DFT results

Compound & Symmetry & System & Theory & Remark & Result & lab value \\
\hline
ordered Cd0.25Hg0.25Zn0.5Te & P-42m & - & SG4 & - & V/N 31.0 Å³/atom & - \\
HfOsP & P-62m & - & TM & - & mean density of states in a window of roughly ±0.2 eV centred on EF 0.571 states/eV per atom & - \\
AuInS2 & R-3m & - & ωB97X & - & calculated energy band gap 6.30 eV & - \\
TlInPd2F6 & Fm-3m & - & DFT (PBEsol) & - & E_form -1.33 eV atom⁻¹ & - \\
MnZnS2 & P-4m2 & - & B1WC & - & highest spin magnetic moment among all atomic sites 4.247 μ_B & - \\
As4Te5 & P21/m & - & r2SCAN+D3(BJ) & - & E_form 0.07 eV atom⁻¹ & - \\
CaAl2Se4 & I422 & - & rVV10 & - & calculated min. direct gap 2.839 eV & - \\
ordered Sc0.2Al0.8N & I-4m2 & uniaxial strain ∥ [100]: -2.25%, transverse dimensions constant & HSE06 hybrid DFT & - & calculated energy band gap 3.73 eV & Sc0.2Al0.8N (alloy, P63mc): band gap = 5.0 eV (film, absorption edge from spectroscopic ellipsometry) \\
ZnSiSb2 & I-42d & - & HSE06 hybrid DFT & doubtful: it includes the strain energy of another functional's geometry & E_form -0.04 eV atom⁻¹ & - \\
Al3AsSb2 & P3m1 & at 1 GPa & r2SCAN meta-GGA & - & V/N 26.8 Å³/atom & - \\
ordered Mg0.4Hg0.2Zn0.4S & R3m & lattice fixed to that of Mg2HgZn2Se5 & AM05 & - & calculated min. direct gap 0.997 eV & - \\
TiS & P-6m2 & +1.5% [1-100]/[0001] shear strain & r2SCAN meta-GGA & without LO-TO splitting & top zone-centre optical mode 380 cm⁻¹ & - \\
SnHgZn3S3Te2 & Cm & - & HSE06 hybrid DFT & - & V/N 26.2 Å³/atom & - \\
Na2ThAs2 & P-3m1 & - & r2SCAN meta-GGA & - & calculated min. direct gap 1.881 eV & - \\
Mg4Zn3Ga & P4/mmm & - & SevenNet-l3i5 (machine-learned potential) & without LO-TO splitting & top zone-centre optical mode 198 cm⁻¹ & - \\
K4Na3AgO4 & I-42m & - & WC & - & mixing energy relative to KNaO and KAgO in the P4/nmm structure -1.783 meV/atom & - \\
V2MoO8 & Cmm2 & uniaxial strain ∥ [100]: +2%, transverse dimensions constant & DFT (PBEsol) & doubtful & ⟨ε∞⟩ 6.494; isotropically averaged refractive index n(λ → ∞) 2.548 & - \\
ordered Mg0.25Zn0.75O & P-4m2 & +2% (001) biaxial strain & PET-OMat-S (machine-learned potential) & - & V/N 12.5 Å³/atom & - \\
Ti2Cu3 & C2/m & - & HSE06 hybrid DFT & - & V/N 13.9 Å³/atom & Ti2Cu3 (I4/mmm): volume = 13.77 Å³/atom (diffraction) \\
In2GaAl3Sb6 & P-4m2 & - & r2SCAN meta-GGA & - & lowest zone-centre optic mode frequency (negative when imaginary) 37.16 cm⁻¹; κl,avg (300 K) 16.25 W m⁻¹ K⁻¹; κL perpendicular to c at 300 K 18.62 W m⁻¹ K⁻¹; c-axis component of the lattice thermal conductivity tensor at 300 K 11.51 W m⁻¹ K⁻¹; mean κ_lat of the monoisotopic crystal at T = 300 K 16.41 W m⁻¹ K⁻¹ & - \\
ordered Hf0.25Zr0.75VN & I4mm & - & MACE-MPA-0 (machine-learned potential) & without LO-TO splitting & top zone-centre optical mode 531 cm⁻¹ & - \\
3R-TaSe2 & R3m & +4.5% shear strain between [1-100] and [11-20] & rev-vdW-DF2 & - & mean density of states in a window of roughly ±0.2 eV centred on EF 0.806 states/eV per atom; avg. Fermi velocity vF 2.605 10⁵ m/s; elastic strain energy 7.693 meV/atom; tangential stress 2.398 GPa & - \\
BeZn4Se3Te2 & Imm2 & uniaxial strain ∥ [010]: -1.5%, transverse dimensions constant & DFT (PBEsol) & - & lowest zone-centre optic mode frequency (negative when imaginary) 43.87 cm⁻¹; ⟨ε∞⟩ 7.849; isotropically averaged refractive index n(λ → ∞) 2.801 & - \\
NbWTiC3 & P3m1 & lattice fixed to that of NbWSiC3 & r2SCAN meta-GGA & - & average nearest-neighbor distance 1.988 Å; average distance from the Ti site to its 4 nearest neighbors 1.998 Å & - \\
Rb2K3AuO2Te & Pmm2 & lattice fixed to that of Rb2K3AgO2Te & r2SCAN meta-GGA & - & average nearest-neighbor distance 2.597 Å; average distance from the Au site to its 2 nearest neighbors 2.006 Å & - \\
MgY2Ag & P4/mmm & - & LDA+SOC & - & mean density of states in a window of roughly ±0.2 eV centred on EF 1.115 states/eV per atom; avg. Fermi velocity vF 2.357 10⁵ m/s & - \\
wolframite-type GaNbO4 & - & - & vdW-DF2 & - & lowest zone-centre optic mode frequency (negative when imaginary) 125.5 cm⁻¹ & - \\
FeOsRhGe & F-43m & - & LDA (VWN) & - & net magnetization 0.95 μB/atom & - \\
K2TlTaSe4 & I-42m & - & DFT (PBEsol) & without LO-TO splitting & top zone-centre optical mode 270 cm⁻¹ & - \\
GaAlBP3 & Imm2 & - & HSE06 hybrid DFT & - & calculated energy band gap 1.54 eV & - \\
TaNbCuAl3 & R3m & under uniaxial strain of -2% in the [1-100] direction & r2SCAN meta-GGA & - & average transverse strain 0.380 % & - \\
Cu2SiTe3 & Cmc21 & - & HSE06 hybrid DFT & - & calculated min. direct gap 1.423 eV & - \\